Formula & Symmetry & Case & Functional & Remark & ω_max(Γ) [cm⁻¹] & experiment \\
\hline
tetragonal AlIn2PSb2 & I-4m2, tetragonal & - & PET-OMAD-S (machine-learned potential) & without LO-TO splitting & 321 & - \\
LiAlO2 & Pna21 & - & DFT-PBEsol & without LO-TO splitting & 806 & - \\
KCdSb & P4/nmm & -1.5% uniaxial strain along [110] & DFT-r2SCAN & without LO-TO splitting & 146 & - \\
orthorhombic Hf2NbO8Ti & Cmm2, orthorhombic & - & PET-OMat-S (machine-learned potential) & without LO-TO splitting & 724 & - \\
monoclinic Cd5HgS3Se3 & Cm, monoclinic & - & Stillinger-Weber (force field) & without LO-TO splitting & 362 & - \\
rhombohedral ordered Cs2Sn0.5Ge0.5Br6 & R-3m, rhombohedral & - & SevenNet-0 (machine-learned potential) & without LO-TO splitting & 223 & - \\
tetragonal Al2BiLaO6 & P4/mmm, tetragonal & - & r2SCAN+D3(BJ)-ATM & without LO-TO splitting & 715 & - \\
cubic CaLiZn2 & F-43m, cubic & - & RPBE & without LO-TO splitting & 327 & - \\
Cd3SiTe & Pmmm & - & MACE-MPA-0 (machine-learned potential) & doubtful: it relaxed to a cell whose proportions differ from the given one's by over 8%; without LO-TO splitting & 262 & - \\
rhombohedral ordered Mg0.5Hg0.5S & R3m, rhombohedral & (0001) plane strained biaxially by -3% & DFT-r2SCAN & without LO-TO splitting & 351 & - \\
trigonal ordered Si0.5Ge0.25Sn0.25 & P3m1, trigonal & - & DFT-r2SCAN & without LO-TO splitting & 454 & - \\
cubic Ir3W & Pm-3m, cubic & - & DFT-PBEsol & without LO-TO splitting & 169 & - \\
monoclinic NiTi & - & (010) plane strained biaxially by -3% & DFT-r2SCAN & without LO-TO splitting & 273 & - \\
zinc-blende gallium arsenide & - & +2% [111] uniaxial strain, lateral dimensions fixed & bond-order (force field) & without LO-TO splitting & 299 & unstrained GaAs (F-43m): highest zone-centre phonon = 269 cm⁻¹ (far-infrared ellipsometry) \\
anti-Ruddlesden–Popper As2Ca4O & - & +1% uniaxial deformation along [001] & DFT-PBEsol & without LO-TO splitting & 433 & - \\
MoS2 (molybdenum disulphide) & - & atomically thin sheet, uniaxially strained in-plane by +1.6%, normal to a shortest lattice vector & DFT-r2SCAN & without LO-TO splitting & 465 & - \\
CaCO3 & R3m & - & DFT-PBE & without LO-TO splitting & 1414 & CaCO3 (Pnma): highest zone-centre phonon = 1575 cm⁻¹ (298 K, Raman spectroscopy) \\
wurtzite Si0.5Ge0.5 & P6_3mc, hexagonal & (11-20) plane strained biaxially by -1.2% & PET-OMAD-S (machine-learned potential) & without LO-TO splitting & 406 & Si0.5Ge0.5 (diamond-type random alloy, Fd-3m): highest zone-centre phonon = 490 cm⁻¹ (film, 300 K, Raman scattering) \\
hexagonal Al6EuLaRu4 & P6/mmm, hexagonal & - & MACE-MPA-0 (machine-learned potential) & without LO-TO splitting & 328 & - \\
SnSi4C5 & I-4m2 & - & MACE-MPA-0 (machine-learned potential) & without LO-TO splitting & 815 & - \\
trigonal lithium hexafluorozirconate & - & +1% equibiaxial strain in (0001), other strain components zero & DFT-PBEsol & without LO-TO splitting & 565 & - \\
rhombohedral lanthanum oxyfluoride & R-3m, rhombohedral & - & PET-OMat-S (machine-learned potential) & without LO-TO splitting & 452 & - \\
PbO & Pmn21 & - & DFT (LDA) & doubtful; without LO-TO splitting & 415 & - \\
tetragonal CuW & P4/mmm, tetragonal & (001) plane strained biaxially by -2% & DFT-PBEsol & without LO-TO splitting & 245 & - \\
hexagonal AgIn5Te3 & P-62m, hexagonal & - & PET-OMAD-S (machine-learned potential) & without LO-TO splitting & 135 & - \\
trigonal VS2 (vanadium disulfide) & P-3m1, trigonal & - & PBE+D3(BJ) & without LO-TO splitting & 451 & highest zone-centre phonon = 390 cm⁻¹ (powder, 5 K, far-infrared absorption in a CsI pellet) \\
monoclinic ordered AuAlSe1.5Te0.5 & C2, monoclinic & - & PET-MAD-S 1.6+D3(BJ) (machine-learned potential) & without LO-TO splitting & 368 & - \\
trigonal CGeSi2 & P3m1, trigonal & -3.6% [0001] uniaxial strain, lateral dimensions fixed & DFT-r2SCAN & without LO-TO splitting & 775 & - \\
B1 lithium chloride & - & (110) plane strained biaxially by -1% & DFT-PBEsol & without LO-TO splitting & 231 & LiCl (Fm-3m): highest zone-centre phonon = 201 cm⁻¹ (film, far-infrared transmission) \\
tetragonal AlIrRuTi & P4mm, tetragonal & +2% [110] uniaxial strain, lateral dimensions fixed & DFT-PBE & without LO-TO splitting & 388 & - \\
hexagonal AgK5Se3 & P-62m, hexagonal & - & DFT-PBEsol & without LO-TO splitting & 173 & - \\
pyrite-type MgTe2 & Pa-3 & -1.5% biaxial strain in the (111) plane & DFT (LDA) & without LO-TO splitting & 251 & - \\